Calculated properties

Q: What does r2SCAN+rVV10 give for Sb3AsTe3 [R-3m]?
A: The bulk modulus is 36 GPa.

Task: estimate the r2SCAN+rVV10 result for Na₄SeS [P4/mmm].
Answer: volume 24.1 Å³ per atom

Task: estimate the r2SCAN+rVV10 result for Mn₅Co₃ [Cmmm].
Answer: shear modulus 104 GPa and Young's modulus 253 GPa

Q: What does r2SCAN+rVV10 give for BaGe [Cmcm]?
A: The net magnetic moment is 0.00 μB per atom.

Q: What does r2SCAN give for the (110) surface of X2-Sc2SiO5 [C2/c]?
A: The surface energy is 1.17 J/m².

Task: estimate the r2SCAN result for Fe₃CoIn [Cm].
Answer: formation energy 0.07 eV per atom

Task: estimate the r2SCAN result for the (112) facet of diruthenium phosphide [Pnma].
Answer: surface energy 1.98 J/m²

Task: estimate the r2SCAN result for Ra₂Mg₁₇ [R3̄m].
Answer: volume 27.3 Å³ per atom

Q: What does r2SCAN+U give for ZrTi₇V₁₆O₃₂ [I4̄2m]?
A: The shear modulus is 65 GPa and the Young's modulus is 174 GPa.

Q: What does r2SCAN give for the (0001) surface of Nb4VSe8 [P63/mmc]?
A: The adsorption energy of H by r2SCAN is -0.15 eV, the adsorption energy of OH by r2SCAN is -1.772 eV and the adsorption energy of H less that of OH by r2SCAN is 1.62 eV.

Q: What does r2SCAN give for Ag8RhV7F48 [R-3]?
A: The density is 4.18 g/cm³, the energy above competing phases is 1 meV/atom and the cohesive energy is 4.05 eV/atom.

Task: estimate the r2SCAN result for ZrCuZn5 [P4/mmm].
Answer: shear modulus 56 GPa and Young's modulus 142 GPa

Q: What does r2SCAN+rVV10, against HSE06's band edges give for Cᵢ in galena (lead(II) sulfide) [Fm3̄m]?
A: The defect's donor level, below the conduction-band bottom is 0.53 eV, the defect's acceptor level, above the valence-band top is 0.70 eV and the defect's deepest level, from the nearer band edge is 0.28 eV.

Q: What does r2SCAN+U give for Mg₃FeO₄ [C2/m]?
A: The net magnetic moment is 0.00 μB per atom.

Measurements on BAsO4 (I-4) find a density of 3.642 g/cm³ (tetragonal, calculated from X-ray cell).
Task: estimate the HSE06 result for cristobalite-type boron arsenate.
Answer: calculated least direct gap 7.42 eV, density 3.56 g/cm³ and energy above competing phases -73 meV/atom

Q: What does r2SCAN+U give for Y₇InCr₈Te₈O₄₈ [P1̄]?
A: The bulk modulus is 163 GPa.

Q: What does HSE06 give for InGa₂AlO₆ [C2/c]?
A: The calculated least direct gap is 3.92 eV, the density is 5.69 g/cm³ and the energy above competing phases is 39 meV/atom.

As measured, YCd3 (Cmcm) has a volume of 23.13 Å³/atom (diffraction).
Q: What does r2SCAN+rVV10 give for YCd₃ [Cmcm]?
A: The volume is 22.9 Å³ per atom.

Task: estimate the r2SCAN result for W₇Mo [R3̄m].
Answer: volume 15.9 Å³ per atom

Experiment gives CaMoO4 (I41/a) a highest zone-centre phonon of 877 cm⁻¹ (Raman spectroscopy).
Q: What does r2SCAN give for powellite (calcium molybdate) (remark: without LO-TO splitting)?
A: The highest zone-center phonon frequency is 895 cm⁻¹.

Task: estimate the r2SCAN result for Hᵢ in CaZn₁₁ [I4₁/amd].
Answer: binding energy of one added H atom -0.65 eV, volume that one added H atom takes up 4.6 Å³ and change of the cell's net moment with one H atom added 0.00 μB

Experimentally, MnN (I4/mmm) has a bulk modulus of 173 GPa (powder, X-ray diffraction in a diamond anvil cell).
Task: estimate the r2SCAN result for manganese mononitride [P6₃/mmc].
Answer: bulk modulus 186 GPa

Task: estimate the HSE06 result for Hg₂CdTe₃ [Cc].
Answer: calculated band gap 0.41 eV

Q: What does r2SCAN give for neutral v_{N} in Mg₃Al₂N₄ [C2/c] (N-rich)?
A: The formation energy is 5.41 eV.

Q: What does r2SCAN+rVV10 give for 3R-TaSe2 [R3m]?
A: The formation energy is -0.94 eV per atom.

Task: estimate the r2SCAN result for Mn₄Co₁₁Ge₅ [I4/m].
Answer: density 8.83 g/cm³, energy above competing phases -8 meV/atom, cohesive energy 4.44 eV/atom and states at Fermi level 0.21 per eV per atom

Q: What does r2SCAN give for the (013) facet of Ta₃Fe₃AlSi₅ [Immm]?
A: The surface energy is 2.25 J/m².

When Ca2Ge (P63mc) is measured, the volume is 31.39 Å³/atom (diffraction).
Task: estimate the r2SCAN+rVV10 result for cubic dicalcium germanide.
Answer: volume 30.3 Å³ per atom

Task: estimate the r2SCAN result for the (010) facet of MgCd₂Se₃ [Imm2].
Answer: adsorption energy of whole H2 in r2SCAN -0.06 eV

Task: estimate the r2SCAN result for the (101̄0) facet of Zr₇Co₃ [P6₃mc] (remark: on (10−10), nearest to Zr).
Answer: barrier to splitting adsorbed H2 in r2SCAN 0.03 eV and transition-state energy for splitting H2 in r2SCAN -0.27 eV

Q: What does HSE06 give for PbThN [P4/nmm]?
A: The density is 10.58 g/cm³ and the energy above competing phases is -47 meV/atom.

Q: What does r2SCAN give for the (201) facet of CaPtAl [Pnma]?
A: The work function is 3.35 eV.